DFT results

| formula | space group | case | functional | remark | result | measured |
|---|---|---|---|---|---|---|
| MoW | Cmmm, No. 65 | - | DFT-PBEsol | - | density of states within about 0.2 eV of the Fermi level 0.540 states/eV per atom | - |
| PbPt6Si2 | P-62m, No. 189 | - | DFT-PBE | - | density of states within about 0.2 eV of the Fermi level 0.219 states/eV per atom | - |
| L12 trinickel aluminide | - | - | DFT-PBEsol | - | density of states within about 0.2 eV of the Fermi level 0.900 states/eV per atom; mean Fermi velocity 2.423 10⁵ m/s; spin polarisation near the Fermi level -37.44 %; largest spin moment on one atom 0.232 μB | ordered moment 0.075 μB (cubic Cu3Au type (L1_2), for Ni, magnetisation) |
| NiCoFe | Imm2, No. 44 | - | DFT (LDA) | - | density of states within about 0.2 eV of the Fermi level 1.095 states/eV per atom; mean Fermi velocity 2.568 10⁵ m/s; spin polarisation near the Fermi level -72.22 %; largest spin moment on one atom 2.653 μB | - |
| ZnNi2TiSr | Amm2, No. 38 | +2% (001) biaxial strain, out-of-plane dimension fixed | optB86b-vdW | - | density of states within about 0.2 eV of the Fermi level 0.939 states/eV per atom | - |
| MoWTa | Fmm2, No. 42 | -1.5% biaxial strain parallel to (001) | DFT-PBE | - | density of states within about 0.2 eV of the Fermi level 0.475 states/eV per atom; mean Fermi velocity 7.852 10⁵ m/s; energy relative to the unstrained cell 10.05 meV/atom; mean in-plane stress, positive in tension -6.394 GPa | - |
| Ta3Al2C5 | C2/m, No. 12 | - | rVV10 | - | density of states within about 0.2 eV of the Fermi level 0.181 states/eV per atom | - |
| hcp cobalt | P63/mmc, No. 194 | - | DFT-PBEsol | - | density of states within about 0.2 eV of the Fermi level 0.855 states/eV per atom; spin polarisation near the Fermi level -62.75 %; largest spin moment on one atom 1.580 μB | ordered moment 1.72 μB (for Co, 0 K, neutron diffraction) |
| PtCo3 | Pm-3m, No. 221 | under 15 GPa | DFT (LDA) | - | density of states within about 0.2 eV of the Fermi level 1.296 states/eV per atom; mean Fermi velocity 3.261 10⁵ m/s; spin polarisation near the Fermi level -41.01 %; largest spin moment on one atom 1.553 μB | - |
| Si4C3Ge | P3m1, No. 156 | - | DFT (LDA) | - | density of states within about 0.2 eV of the Fermi level 0.221 states/eV per atom | - |
| Nb3Ti2N5 | R-3m, No. 166 | - | DFT-PBE | - | density of states within about 0.2 eV of the Fermi level 0.456 states/eV per atom; shear modulus (Hill average) 149.0 GPa; Young's modulus (Hill average) 382.6 GPa; elastic constant C11 477.7 GPa; elastic constant C12 175.8 GPa; elastic constant C13 226.6 GPa | - |
| BiFeSrBaO6 | F-43m, No. 216 | - | TPSS | not the ground state; doubtful | density of states within about 0.2 eV of the Fermi level 0.119 states/eV per atom; spin polarisation near the Fermi level -75.55 % | - |